{"formula": "orthorhombic Ni2MgP4", "sg": "#70", "xc": "r2SCAN", "formation energy [eV/atom]": -0.35}
{"formula": "rhombohedral ditin trioxide", "sg": "#148", "xc": "G0W0@r2SCAN, before the exciton", "computed band gap by G0W0, before the exciton [eV]": 4.43}
{"formula": "tetragonal VSrO3", "sg": "#127", "xc": "r2SCAN+U", "density [g/cm³]": 5.39, "energy above competing phases [meV/atom]": -4}
{"formula": "hexagonal Fe2Gd2Br", "sg": "#194", "xc": "r2SCAN", "remark": "the magnetic order is undecided", "magnetic moment [μB/atom]": 2.48}
{"formula": "hexagonal Co19Pr5B6", "sg": "#191", "xc": "r2SCAN", "remark": "4f moments left out; the magnetic order is undecided", "magnetic moment [μB/atom]": 0.63, "measured": "saturation moment per atom = 0.79 μB (saturation magnetization)"}
{"formula": "SrMg5Hg2", "sg": "Immm", "xc": "r2SCAN", "magnetic moment [μB/atom]": 0.00}
{"formula": "triclinic V4Ag3O12", "sg": "#1", "xc": "r2SCAN+U", "largest atomic moment [μB]": 0.36, "magnetisation [T]": 0.00, "lead of parallel spins over the best other order [meV per magnetic atom]": -1}
{"formula": "Si2BP", "sg": "P-4m2", "xc": "r2SCAN", "density [g/cm³]": 2.67, "energy above competing phases [meV/atom]": 60, "cohesive energy [eV/atom]": 4.91, "states at Fermi level [per eV per atom]": 0.04}
{"formula": "double perovskite NbScBa2O6", "xc": "r2SCAN", "computed gap's slope with the logarithm of the volume [eV]": -2.24, "gap's slope with pressure [meV per GPa]": 14.0, "computed least direct gap's slope with the logarithm of the volume [eV]": -2.24}
{"formula": "A-site-ordered perovskite Cr4Cu3YO12", "xc": "r2SCAN+U", "density [g/cm³]": 5.90, "energy above competing phases [meV/atom]": 7, "states at Fermi level [per eV per atom]": 0.15}
{"formula": "orthorhombic Ir2CoCr", "sg": "#25", "xc": "r2SCAN", "bulk modulus [GPa]": 234}
{"formula": "Zr15VO32", "sg": "P1", "xc": "r2SCAN+U", "shear modulus [GPa]": 87, "Young's modulus [GPa]": 228}
{"formula": "monoclinic Mn13Cu11O32", "sg": "#12", "xc": "r2SCAN", "formation energy [eV/atom]": -1.57}
{"formula": "tetragonal CuPd2Hf", "sg": "#139", "xc": "r2SCAN", "formation energy [eV/atom]": -0.65}
{"formula": "RbLiMoO4", "sg": "P63", "xc": "HSE06", "computed band gap [eV]": 6.06}
{"formula": "hexagonal YMO", "sg": "#185", "case": "temperature: 300", "xc": "Boltzmann equation in PET-OMat, on a structure that the potential relaxed and DFT didn't", "remark": "without scattering by spins", "lattice thermal conductivity along b at 300 K by the Boltzmann equation in a learned potential [W/(m K)]": 8.92, "lattice thermal conductivity along c at 300 K by the Boltzmann equation in a learned potential [W/(m K)]": 12.00}